Calculated properties

formula, space group, system, method, remark, result, expt.
RuIrCo3, Imm2, "(010) surface, 7.1 Å film", GGA-PBEsol, -, magnetic moment 0.7 μB per atom, -
Cu4MoWSe8, I-4m2, -, v2-sregTM, doubtful, direction-averaged hole mass m_h (harmonic mean) 0.723 m_e, -
Ti3Hf2C2N3, C2, "C-site Ge (GeC) (next to 2 Hf and 4 Ti), site fraction 1/10", MACE-MPA-0 (machine-learned potential), -, substitution energy E_sub 3.9 eV, -
ordered CuAl0.5In0.5S2, C2, -, r²SCAN, -, optical transition energy (median) 5.744 eV, -
Ba2Ir2BGe2, C2/m, -, GGA-PBEsol, -, E_f -0.6 eV per atom, -
YGa2Sb, P4/mmm, "Al substituting for Sb, 1 in 8", r2SCAN-L, -, substitution energy E_sub 0.1 eV, -
Ti3PtC2, P63/mmc, "C-site Si (SiC), site fraction 1/16", r2SCAN+D3(BJ)+SOC, doubtful: it includes the strain energy of another functional's geometry, substitution energy E_sub 4.0 eV, -
BaMgZn2Al2, P-3m1, "neutral Al vacancy (VAl), simulation box of 24 atoms", HSE, -, mean density of states in a window of roughly ±0.4 eV centred on E_F 0.400 states/eV per atom, -
W4CoCuAl10, P4/mmm, "W-site Mo (MoW) (next to 8 Al and 4 Co), dopant: Mo, 12.5%", PBEsol+DMFT, -, largest long-lived d-shell local moment in the paramagnetic state 1.242 Bohr magnetons; largest instantaneous d-shell moment m_inst 1.704 Bohr magnetons, -
HfTa2Nb2, R-3m, -, GGA-PBEsol, -, compression modulus 172 GPa, -
HgSnS, P3m1, -, GGA-PBEsol, doubtful: it relaxed to a cell whose proportions differ from the given one's by over 8%, Hill-averaged shear modulus G_H 10.78 GPa; VRH Young's modulus 28.60 GPa; elastic stiffness constant C11 45.05 GPa; elastic stiffness constant C12 11.81 GPa; elastic stiffness constant C13 24.74 GPa; elastic stiffness constant C33 35.80 GPa, -
HfP2O6F2, P-3m1, -, GW (G0W0@HSE06), -, theoretical band-gap energy 8.7 eV, -
InSb3S6, P21/m, "sheet, 2-layer", r2SCAN+D3(BJ), "doubtful: the cells may differ in a second way, such as a distortion that only some of them made, so their differences needn't come from the stated change", direction-averaged hole mass m_h (harmonic mean) 0.717 m_e, -
ordered TaSe4I0.5Cl0.5, P1, -, r2SCAN+D3(BJ), -, E_f -0.6 eV per atom, -
BaZn2Al, R-3m, "neutral Al-on-Zn antisite, 32-atom cell, from the pure elements", MACE-MPA-0 (machine-learned potential), -, E_form 0.1 eV, -
MoAl5, C2/c, "Mo-site Y (YMo), site fraction 1/6", r²SCAN, -, "a 8.592 angstrom; b-axis lattice constant 4.962 angstrom; c-axis lattice parameter 9.289 angstrom; ⟨d_NN⟩ (dopant site, 12-fold coordination) 2.894 angstrom; ΔV_atom/V_atom 3.594 %", -
La3V2N6, I4/mmm, -, PET-MAD-S 1.6 (machine-learned potential), -, volume 14 Å³/atom, volume 14.01 Å³/atom (diffraction)
K4RhO5, I4, "neutral Cu in an interstitial position (Cu_{i}), simulation box of 30 atoms", GGA-PBEsol, -, theoretical ε(lowest unoccupied) − ε(highest occupied) 0.000 eV, -
CaAl2B2O7, R32, "Al-site Cd (CdAl), site fraction 1/8", r2SCAN+D3(BJ)-ATM, -, total spin moment per cell 1 Bohr magnetons; max. atomic spin moment m_s 0.495 Bohr magnetons, -
LiH2SeI, Pmma, "Se-site Cl (ClSe), site fraction 1/8", GGA-PBEsol, -, "a 7.417 angstrom; b-axis lattice constant 4.231 angstrom; c-axis lattice parameter 6.488 angstrom; ⟨d_NN⟩ (dopant site, 2-fold coordination) 2.268 angstrom; ΔV_atom/V_atom 0.905 %", -
Cu2CdSnSSe3, Cm, -, r²SCAN, -, a 8.184 angstrom; b-axis lattice constant 8.186 angstrom; c-axis lattice parameter 6.964 angstrom; mass density 5.495 g/cm3; mean NN distance 2.397 angstrom; mean interatomic distance between tin and its 4 nearest neighbouring atoms 2.546 angstrom, -
Sc4NS(010), C2/m, film thickness 10.0 Å, GGA-PBEsol, -, electron work function 3.1 eV, -
orthorhombic Ba2SiO4, Pnma, "Ge substituting for Si, 1 in 4", r2SCAN-L, -, theoretical largest gap near E_F 4.892 eV; theoretical ε(lowest unoccupied) − ε(highest occupied) 4.892 eV, -
Hf3Ru4Al, Pmmm, -, GGA-PBEsol, -, volume 16 Å³/atom, -
VSb3Se8, R-3m, "sheet, 2-layer", r2SCAN+D3(BJ), doubtful, mean density of states in a window of roughly ±0.2 eV centred on E_F 0.268 states/eV per atom; spin polarization around the Fermi energy 3.41 %, -
Cu2HfS2Se(001), C2/m, film thickness 6.6 Å, GGA-PBEsol, -, EA 3.9 eV, -
Ca2RhGeSn(010), C2/m, film thickness 6.6 Å, HSEsol, -, theoretical band-gap energy 0.0 eV, -
ordered AgInS0.5Se1.5, C2, -, PET-OMat-S (machine-learned potential), -, Hill-averaged shear modulus G_H 14.76 GPa; VRH Young's modulus 39.94 GPa; frequency of the highest optical mode at Γ in the computed cell 278.5 cm^-1; VRH Poisson's ratio 0.353; isotropic aggregate V_P 3.499 km s⁻¹; shear sound speed (polycrystalline) 1.668 km s⁻¹, -
Mg2Rh3In(110), P4/mmm, film thickness 6.6 Å, HSE, -, theoretical band-gap energy 0.0 eV, -
wolframite InTaO4, P2/c, "Ta-site Pt (PtTa), dopant: Pt, 25%", DD-r2SCANH, -, theoretical largest gap near E_F 2.314 eV; theoretical ε(lowest unoccupied) − ε(highest occupied) 1.985 eV; total spin moment per cell 1 Bohr magnetons; max. atomic spin moment m_s 0.392 Bohr magnetons, -
Zn6Se5Te, Cm, -, DD-RSH-CAM, -, theoretical largest gap near E_F 2.534 eV; theoretical ε(lowest unoccupied) − ε(highest occupied) 2.534 eV, -
Zr2NiAl8, P4/mmm, "neutral Al-on-Zr antisite defect (AlZr), simulation box of 33 atoms", GGA-PBEsol, -, mean density of states in a window of roughly ±0.4 eV centred on E_F 0.367 states/eV per atom, -